r²SCAN run on SnAlV4C2 (P-6m2) finished: mean atomic volume = 13 Å^3/atom
r²SCAN+D4 run on K2NiF4-type Ca2SiO4, biaxial ε_∥ = +2%, (100) plane finished: mean atomic volume = 11 Å^3/atom; vs experiment: unstrained Ca2SiO4 (P21/c): volume = 12.38 Å³/atom (diffraction)